Simulation summary

According to r²SCAN, AlAu6La2 (P-3m1) (-0.8% axial strain in the [0001] direction) has a density of states within about 0.2 eV of the Fermi energy of 0.405 states/eV per atom, a total energy per atom referenced to zero strain of 0.241 meV/atom and a uniaxial stress σ (positive in tension) of -0.521 GPa.
At the r²SCAN level, Ag9NiTa2 (I4/mmm) (I4/mmm atomic arrangement with 67% mixed pairs) (remark: doubtful) shows a density of states within about 0.4 eV of the Fermi energy of 0.832 states/eV per atom and an energy per atom referenced to the P4/mmm atomic arrangement of 21.30 meV/atom.
At the HSE level, SrTiF6 (Fm-3m) (remark: doubtful: it includes the strain energy of another functional's geometry) shows a formation energy from the elements of -3.8 eV atom⁻¹.
According to HSE12s, Co3Cu5Pt4 (P3m1) (fixed Co3Ag4Cu5 cell) (remark: doubtful: the cell isn't fully relaxed) has a theoretical band gap of 0.0 eV.
According to r²SCAN, CaO8Pd4 (R-3m) (-3% isotropic strain within the (0001) plane) (remark: doubtful: the average over energy may be far from the value at the Fermi level itself, and can even change the other way) has a density of states within about 0.4 eV of the Fermi energy of 0.797 states/eV per atom.
At the PBEsol+DMFT level, NbHfB2 (Amm2) shows a largest local d moment surviving at long times in the paramagnet of 0.076 μB and a highest instantaneous on-site magnetic moment of the d electrons of 1.693 μB.
At the RPA@r2SCAN level, PtRhV2 (P4/mmm) shows a formation energy from the elements of -0.5 eV atom⁻¹.
At the r²SCAN level, Li6O6U (R-3m) (+1% isotropic strain within the (0001) plane) shows an average volume per atom of 12 Å^3/atom. In experiments on unstrained Li6O6U (R-3m), the volume is 11.35 Å³/atom (diffraction).
According to GGA-PBEsol, GaGdO3 (Pm-3m) has an average volume per atom of 11 Å^3/atom.
According to HSE06+D3, C14H4Br10 (P-1) has an a-axis lattice constant of 8.099 Å, a lattice constant b of 8.130 Å, a c lattice constant of 9.284 Å, a calculated density of 3.086 g/cm³, an average nearest-neighbour interatomic distance of 1.501 Å and a shortest H–X distance (X in the first shell) of 1.090 Å. In the lab, it shows a = 7.864, b = 7.97, c = 9.116 Å (273 K, X-ray diffraction, on the paper's own axes).
At the HSE06+D3 level, C2H8N2 (P2_1/c) (pressure: 1 GPa) shows an average volume per atom of 7 Å^3/atom. Measurements on C2H8N2 (P21/c) at ambient pressure find a volume of 7.62 Å³/atom (296 K, diffraction).
According to r²SCAN, BaPb (P-1) has an average volume per atom of 38 Å^3/atom.
According to r2SCAN+rVV10, TiNiPt2AlGa (Pmm2) (Pmm2 order with 0% unlike pairs) has a density of states within about 0.4 eV of the Fermi energy of 0.635 states/eV per atom.
According to MACE-MPA-0 (machine-learned potential), CdO4SnZn (Pmma) (-3% axial strain in the [001] direction) has a total energy per atom referenced to zero strain of 3.909 meV/atom and a uniaxial stress σ (positive in tension) of -3.113 GPa.
According to GGA-PBEsol, Hf4O11Sr4 (Amm2) (remark: doubtful: two programs disagree under PBEsol) has a formation energy from the elements of -3.3 eV atom⁻¹.
At the HSE level, AlHfMgO6Sc (R3) (fixed MgAlGaHfO6 cell) (remark: doubtful) shows an average electron effective mass of 1.65 mₑ.
At the HSE level, SeTe3Zr (Ama2) shows a theoretical band gap of 0.0 eV.
At the r²SCAN level, C4PV4W (R-3m) shows an average volume per atom of 10 Å^3/atom.
According to r2SCAN-L, Cu9Pd2Pt (P4/mmm) (remark: doubtful: it includes the strain energy of another functional's geometry) has a formation energy from the elements of -0.1 eV atom⁻¹.
At the r²SCAN level, Hg3Mg3SSe5 (P3m1) shows a Voigt–Reuss–Hill shear modulus of 15.45 GPa, an aggregate Young's modulus Y (VRH) of 42.11 GPa, an elastic stiffness constant C11 of 73.10 GPa, an elastic stiffness constant C12 of 43.40 GPa and an elastic stiffness constant C13 of 36.43 GPa.
According to PET-OMat-S (machine-learned potential), Ca3MgN2P2Zn2 (Pm) has a formation energy from the elements of -0.8 eV atom⁻¹.
At the PBEsol+SOC level, BCU (Cmcm) (+0.8% isotropic strain within the (001) plane) shows a theoretical band gap of 0.0 eV.
At the r2SCAN+D3(BJ) level, hcp Ar (pressure: 2 GPa) shows an average electron effective mass of 0.50 mₑ. Measurements on Ar (solid, Fm-3m) at ambient pressure find an electron mass of 0.45 m_e (from Wannier series of CH3I impurity, impurity exciton spectra).
According to MGGAC, C4GeHf4Sn (I-4) has a directionally averaged hole effective mass (harmonic mean) of 1.401 mₑ.